Calculated properties

crystal & space group & system & method & result & measured \\
\hline
Hf3TaFe8 & P3m1 & - & r²SCAN & highest magnetic moment on any atom 2.57 μB; volume magnetization μ_0M 1.04 T; magnitude of the spin polarization at the Fermi level 16 %; energy of the lowest non-ferromagnetic order relative to the ferromagnetic state 46 meV per magnetic atom & Hf3TaFe8 (P63/mmc): ordered moment 1.02 μB (for Fe, 2 K, neutron powder diffraction) \\
tetragonal Ba3Fe4Pd2As6 & I4/mmm, tetragonal & - & r²SCAN & highest magnetic moment on any atom 2.93 μB; volume magnetization μ_0M 0.00 T; magnitude of the spin polarization at the Fermi level 0.00 %; energy of the lowest non-ferromagnetic order relative to the ferromagnetic state -265 meV per magnetic atom & - \\
monoclinic GeS4 & C2, monoclinic & - & r2SCAN+rVV10 & ΔE_f -0.22 eV atom⁻¹ & - \\
hexagonal HfMn6Ge6 & P6/mmm, hexagonal & - & r²SCAN & ΔE_f -0.26 eV atom⁻¹ & - \\
orthorhombic Ag2SiO3 & Cmc21, orthorhombic & (100) face & r²SCAN & surface energy σ 0.42 J m⁻² & - \\
tetragonal MnCoIr2 & P4/mmm, tetragonal & - & r²SCAN & highest magnetic moment on any atom 3.46 μB; volume magnetization μ_0M 0.00 T; magnitude of the spin polarization at the Fermi level 0.00 %; energy of the lowest non-ferromagnetic order relative to the ferromagnetic state -62 meV per magnetic atom & - \\
cubic K2O & Fd-3m, cubic & - & r²SCAN & high-frequency dielectric constant ε_∞ (r2SCAN) 4.18 & - \\
monoclinic Bi3S5 & C2/m, monoclinic & - & r2SCAN+rVV10 & V/N 25.3 Å³ per atom & - \\
orthorhombic MoOF & Pmn21, orthorhombic & - & r2SCAN+U & highest magnetic moment on any atom 1.63 μB; volume magnetization μ_0M 0.00 T; energy of the lowest non-ferromagnetic order relative to the ferromagnetic state -37 meV per magnetic atom & - \\
AlCr7O12 & P3 & - & r2SCAN+U & total magnetic moment per atom 0.00 μ_B/atom & - \\
cubic Sc16IrGa6Al9 & Fm-3m, cubic & - & r²SCAN & ΔE_f -0.56 eV atom⁻¹ & - \\
trigonal V3As7 & P-3m1, trigonal & - & r2SCAN+rVV10 & V/N 17.8 Å³ per atom & - \\
orthorhombic Ti5C2S & Cmcm, orthorhombic & compare: mixture & BEEF-vdW against the same mixture relaxed again & formation energy from competing phases (BEEF-vdW) 1 meV/atom & - \\
cubic Cu3B7O13 & F-43c, cubic & - & r2SCAN+U & ΔE_f -2.20 eV atom⁻¹ & - \\
monoclinic Mo3TcC2 & P21, monoclinic & - & r²SCAN & G 140.1 GPa; tensile modulus 366 GPa & - \\
trigonal MoNi2ZnP3 & P3, trigonal & - & r2SCAN+rVV10 & total magnetic moment per atom 0.00 μ_B/atom & - \\
tetragonal BiOF & P42/m, tetragonal & - & r²SCAN & V/N 18.4 Å³ per atom & BiOF (P4/nmm): volume 14.57 Å³/atom (diffraction) \\
Ni2ZnB2 & Cmmm & - & r²SCAN & crystal density 7.47 g/cm³; ΔE vs. competing phases 65 meV/atom; E_coh per atom 4.78 eV atom⁻¹; density of states at the Fermi level 0.24 per eV per atom & - \\
orthorhombic Ca5GeP2 & Cmcm, orthorhombic & - & r²SCAN & total magnetic moment per atom 0.00 μ_B/atom & - \\
Cs2IF & P4/nmm & - & r²SCAN & crystal density 4.03 g/cm³; ΔE vs. competing phases -3 meV/atom; E_coh per atom 3.20 eV atom⁻¹ & - \\
ice VIII (H2O) & - & - & r2SCAN0 & V/N 6.3 Å³ per atom & volume 6.20 Å³/atom (diffraction) \\
orthorhombic NiS2 & Pnnm, orthorhombic & - & r²SCAN & bulk elastic modulus 94 GPa & NiS2 (vaesite, Pa-3): bulk modulus 109 GPa (isothermal, linear P-V fit to 4 GPa, static compression) \\
tetragonal La2NiO4 & I4/mmm, tetragonal & - & r²SCAN & G 77.3 GPa; tensile modulus 200 GPa & - \\
monoclinic Mn2WN3 & Cm, monoclinic & - & r²SCAN & bulk elastic modulus 125 GPa & - \\
rhombohedral HfW4C5 & R3m, rhombohedral & (01-12) face & r²SCAN & surface energy σ 3.14 J m⁻² & - \\
tetragonal Al2SiTe & I-42d, tetragonal & - & AFQMC on cohesion (with the RPA's size correction) & auxiliary-field QMC cohesive energy E_coh 3.79 eV atom⁻¹; correlation fraction of the cohesive energy (E_coh^corr/E_coh) 39 % & - \\
monoclinic NiScO2 & C2/m, monoclinic & - & r²SCAN & total magnetic moment per atom 0.00 μ_B/atom & - \\
hexagonal Al2N & P63/mmc, hexagonal & - & r²SCAN & calculated bandgap 0.00 eV & - \\
triclinic Ca4TiSi4O14·5H2O & P1, triclinic & - & r2SCAN+rVV10 & calculated smallest valence-to-conduction band separation at the same k-point 3.01 eV & - \\
orthorhombic HfTi2O5 & Cmcm, orthorhombic & - & r2SCAN+U & total magnetic moment per atom 0.00 μ_B/atom & - \\
orthorhombic VCuSi & Pnma, orthorhombic & - & r²SCAN & crystal density 6.09 g/cm³; E_coh per atom 4.69 eV atom⁻¹ & - \\
trigonal GeV2S4 & P-3m1, trigonal & - & HSE & calculated bandgap 1.63 eV & - \\